Calculated properties

GGA-PBE predicts that the rock salt ScN (0 0 1) surface (film 15.8 angstroms in thickness) has a mean distance to the closest neighbouring atom of 2.219 Å, a separation of the film's two opposite outermost atomic planes of 13.43 Å and a minimum nearest-neighbour distance of 2.181 Å.

GGA-PBEsol predicts that a (001)-cut slab of BaLa2HfO6 (~9 Å thick, indexed on the ordered crystal's axes, outermost La replaced by Sc) has a mean distance to the closest neighbouring atom of 2.113 Å, a vertical distance between the top and bottom atoms of 7.624 Å and a nearest-neighbour distance from a substitution site to the rest of the slab of 1.949 Å.

GGA-PBE predicts that Zn2SSe (Pmn2_1) has a unit-cell edge length a of 3.948 Å, a unit-cell parameter b of 7.907 Å and a unit-cell parameter c of 5.575 Å.

GGA-PBEsol predicts that TaW2Si6 (C2/m) has an enthalpy of formation of -0.47 eV atom⁻¹.

HSE06@PBE predicts that a 2D sheet of Ta2Se5 (Pmmn) (1-layer) has a calculated lowest direct band-gap energy E_dir of 1.608 eV.

GGA-PBEsol gives CdSiCS (P3m1) a unit-cell edge length a of 3.333 Å, a unit-cell parameter c of 6.425 Å, a crystal density of 4.959 g/cc, a mean distance to the closest neighbouring atom of 2.083 Å and a minimum nearest-neighbour distance of 1.979 Å.

r²SCAN gives a neutral Te-on-Hf antisite in HfTe2 (P-3m1) (27-atom cell) a mean density of states in a window of roughly ±0.4 eV centred on E_F of 0.202 states/eV per atom.

GGA-PBEsol predicts that the (100) surface of Mn2CoNiP2 (Pmn21) (3.4 Å film) has a mean distance to the closest neighbouring atom of 2.258 Å, a separation of the film's two opposite outermost atomic planes of 2.087 Å and a minimum nearest-neighbour distance of 2.211 Å.

As measured, CsPbI3 (orthorhombic perovskite, Pnma) has an ionisation energy of 6.25 eV (film, UPS with fitted band onset). revPBE predicts that the delta-CsPbI3 (0 1 0) surface (film 9.5 angstroms in thickness) has a VBM depth below vacuum of 5.46 eV.

PET-MAD-S 1.6 (machine-learned potential) predicts that Zn2SeO (P-4m2) (remark: doubtful: the cell and its end members may not have kept one structure) has a formation energy referenced to the F-43m phases of ZnSe and ZnO of 184.7 meV/atom.

PET-OMat-S (machine-learned potential) gives neutral Vac_N (next to 4 In and 2 Y) in YIn3N4 (Pm-3m) (32-atom supercell, elemental reference states) an energy of formation of 1.15 eV.

SevenNet-l3i5 (machine-learned potential) gives CoAuSi2 (Pmn2_1) an enthalpy of formation of -0.10 eV atom⁻¹.

rev-vdW-DF2 predicts that the ScInN2 (1 0 0) surface (C2/m) (film 14.5 angstroms in thickness) has a work function of 4.15 eV.

EAM (force field) predicts that Fe3Ag (Pm-3m) has a Voigt–Reuss–Hill shear modulus of 42.30 GPa, a VRH-averaged elastic modulus E of 112.8 GPa, a largest normal-mode wavenumber at the simulation cell's Brillouin-zone center of 223.9 cm^-1, a ΔH_mix from the Fm-3m end members Ag and Fe of 13.85 meV/atom, a Poisson's ratio (Voigt–Reuss–Hill average) of 0.333 and a polycrystalline longitudinal elastic wave velocity v_l of 4.508 km/s.

r²SCAN gives MgHfTiO5 (C2/m) (remark: doubtful) an effective mass of electrons of 3.53 m₀.

GGA-PBE predicts that Pt_Co in CoNiSi4 (R-3m) (1 in every 4 substituted) has a mean density of states in a window of roughly ±0.4 eV centred on E_F of 0.212 states/eV per atom.

In the lab, C (Fd-3m) shows a volume of 5.67 Å³/atom (diffraction). GGA-PBE predicts that C (Fd-3m) has a cell volume per atom of 5.7 Å³ per atom.

r²SCAN predicts that the (100) surface of CoPtSi2 (Pmn21) (6.8 Å film) (remark: doubtful: it includes the strain energy of another functional's geometry) has a surface energy per unit area of 2.10 J/m2.

GGA-PBE gives Co_Ni (site 2 of 3) in Mn3PtNi8 (P4/mmm) (doped with 6.25% cobalt) a mean density of states in a window of roughly ±0.4 eV centred on E_F of 1.044 states/eV per atom, a spin polarization ratio near the Fermi energy of -2.84 %, a net magnetic moment of the simulation cell (spin only) of 30.21 Bohr magnetons and a highest spin moment of any atom of 3.362 Bohr magnetons.

DFT-LDA gives InGaS2 (R3m) an effective mass of electrons of 0.15 m₀.

PBE+D3(BJ) gives Zn_Ga (site 3 of 8) in Ga8Te3Se4S (P3m1) (1 in every 24 substituted) a unit-cell edge length a of 3.884 Å, a unit-cell parameter c of 31.69 Å, an average bond length at the dopant site (4 nearest neighbors) of 2.436 Å and an atomic volume change ΔΩ/Ω_0 of -1.121 %.

r²SCAN gives V2NbWO8 (Imm2) a mean density of states in a window of roughly ±0.4 eV centred on E_F of 0.278 states/eV per atom, a spin polarization ratio near the Fermi energy of 66.59 % and a highest spin moment of any atom of 1.502 Bohr magnetons.

PBEsol+D3(BJ) gives the rhombohedral Sb (11-20) surface (R-3m) (film 4.4 angstroms in thickness) a mean density of states in a window of roughly ±0.2 eV centred on E_F of 0.292 states/eV per atom.

MACE-MPA-0 (machine-learned potential) gives CdInGaO4 (R3m) a cell volume per atom of 13.3 Å³ per atom.

GGA-PBE predicts that the TiTaNbC3 (1 1 0) surface (I4mm) (film 4.4 angstroms in thickness) has a surface energy per unit area of 1.72 J/m2.

GGA-PBE predicts that the Fe2Co5 (1 0 0) surface (C2/m) (film 3.9 angstroms in thickness) has a surface energy per unit area of 2.67 J/m2.

r²SCAN gives the AlGa2As3 (11-20) surface (P3m1) (film 4.0 angstroms in thickness) a VBM depth below vacuum of 5.62 eV.

PBE+D3 gives the Mg3Zn2CdO6 (10-10) surface (P31m) (film 14.9 angstroms in thickness) (remark: doubtful: it includes the strain energy of another functional's geometry) a surface energy per unit area of 1.45 J/m2.

When WMoS2Se2 (alloy, P63/mmc) is measured, the optical gap is 1.74 eV (nanostructure, UV-Vis absorbance). DFT-LDA predicts that a 2D sheet of WMoS2Se2 (Cm) (2-layer) has a calculated lowest direct band-gap energy E_dir of 1.559 eV.

r²SCAN predicts that a neutral Te vacancy (site 2 of 3) in a sheet of Sb4SeTe5 (20-atom cell) (remark: doubtful) has a VBM depth below vacuum of 4.76 eV.

GGA-PBE gives Ti2Nb2Co3Ru (Fmmm) (remark: doubtful: it includes the strain energy of another functional's geometry) a formation energy referenced to the P4/mmm phases of TiNbRu2 and TiNbCo2 of 0.812 meV/atom.

Measurements on CdTe (F-43m) find an ionisation energy of 5.8 eV. HSE06@PBE gives the wurtzite CdTe (10-10) surface (P6_3mc) (film 12.1 angstroms in thickness) a VBM depth below vacuum of 5.73 eV.